Calculated properties

Formula; Symmetry; Case; Theory; Remark; Result; observed
PbB2O4; P21/c; neutral O vacancy; DFT-r2SCAN; -; change in net spin moment caused by a single vacancy 0.00 μ_B; -
Pt2CuAl; P4/mmm; -; DFT-r2SCAN; -; calculated E_g 0.00 eV; -
monoclinic Tc6Ca5O24; #5; -; DFT-HSE06; -; heat of formation -1.93 eV atom⁻¹; -
(10-12) hexagonal Hf7N surface; #194; -; DFT-r2SCAN; -; γ_surf 2.10 J/m2; -
(31-2) monoclinic Zr5CN4 surface; #12; -; DFT-r2SCAN; -; E_vac − E_F 2.30 eV; -
pyrite-type CoPS; -; -; r²SCAN+rVV10; -; atomic volume 13.1 Å³ per atom; -
monoclinic Gd4O9; #8; -; r²SCAN+rVV10; -; "elastic shear modulus 35 GPa; E 96 GPa"; -
rhombohedral W6CaO12; #148; -; DFT-r2SCAN; -; atomic volume 12.6 Å³ per atom; -
hexagonal NiSi; #191; -; DFT-r2SCAN; -; atomic volume 12.5 Å³ per atom; NiSi (Pnma): volume 12.10 Å³/atom (diffraction)
monoclinic WTeO6; #13; -; r²SCAN+U; -; bulk modulus 84 GPa; -
Rb3Ta5O14; P-62m; -; DFT-r2SCAN; -; magnetic moment 0.00 μB/atom; -
TlBi15O8F32; P1; -; r²SCAN+rVV10; -; "calculated density 8.88 g/cm^3; energy above the lowest-energy combination of other phases 10 meV per atom; atomization energy per atom 4.00 eV atom⁻¹"; -
rhombohedral AlInO3; #161; -; DFT-r2SCAN; -; "calculated density 6.20 g/cm^3; energy above the lowest-energy combination of other phases 60 meV per atom; atomization energy per atom 5.42 eV atom⁻¹"; -
(110) tetragonal Al2Cu2Fe surface; #139; -; DFT-r2SCAN; -; γ_surf 1.66 J/m2; -
triclinic Ir8In7K15O30; #2; -; an optimally tuned hybrid with spin-orbit coupling; -; calculated E_g 2.99 eV; -
orthorhombic AuRuNb; #51; -; DFT-r2SCAN; -; "calculated density 13.18 g/cm^3; atomization energy per atom 5.55 eV atom⁻¹; total DOS at the Fermi energy 0.68 per eV per atom"; -
(110) cubic ZnRh2Ti surface; #225; -; RPBE; -; E_ads of CO (RPBE) -1.61 eV; -
tetragonal Ti4NiO10; #88; -; DFT-r2SCAN; -; heat of formation -2.76 eV atom⁻¹; -
monoclinic Sn5In2Zn5N12; #7; oxygen-on-nitrogen substitution (ON); the study of a defect (r²SCAN+rVV10, against HSE06's band edges); -; E_form (mid-gap Fermi level, growth conditions favoring the defect) -0.44 eV; -
tetragonal Be2CdMgTe4; #121; -; DFT-r2SCAN; -; bulk modulus 47 GPa; -
(001) monoclinic NaSn8Ge22MoTe32 surface; #8; -; r²SCAN+rVV10; -; γ_surf 0.35 J/m2; -
ZnTiN2; P3m1; -; DFT-HSE06; -; calculated direct band gap 2.49 eV; -
GaPO4; P21/c; carriers: electrons; DFT-HSE06; -; smallest vertical energy difference, up to 5 eV, between the electron band and the next band near the conduction band edge in HSE06 1.50 eV; -
monoclinic Hf2Rb3I7; #15; -; DFT-HSE06; -; calculated E_g 1.20 eV; -
trigonal U2NiO6; #150; -; r²SCAN+U; -; "maximum local magnetic moment 1.69 μ_B; magnetization 0.07 T; energy gain of the FM state over the most stable alternative spin configuration -6 meV per magnetic atom"; -
(311) orthorhombic In2AuPdRh surface; #65; -; r²SCAN+rVV10; -; γ_surf 1.33 J/m2; -
ilmenite-type ZnGeO3; -; -; DFT-HSE06; -; "calculated direct band gap 4.64 eV; calculated density 6.25 g/cm^3; energy above the lowest-energy combination of other phases 37 meV per atom"; -
MoHg7As7P6; R3; -; DFT-r2SCAN; -; "elastic shear modulus 9 GPa; E 24 GPa"; -
Sc2Co3Si5; C2/c; (11-1) surface; DFT-r2SCAN; -; γ_surf 1.77 J/m2; -
monoclinic Hf2Sc2MnN5; #12; -; DFT-r2SCAN; -; magnetic moment 0.00 μB/atom; -
tetragonal V3CrZn4Mg24O32; #123; -; r²SCAN+U; the magnetic order is undecided; "maximum local magnetic moment 3.14 μ_B; magnetization 0.02 T; energy gain of the FM state over the most stable alternative spin configuration -53 meV per magnetic atom"; -
orthorhombic Cs3PS4; #62; -; DFT-r2SCAN; -; "calculated density 3.39 g/cm^3; energy above the lowest-energy combination of other phases -79 meV per atom; atomization energy per atom 3.38 eV atom⁻¹"; -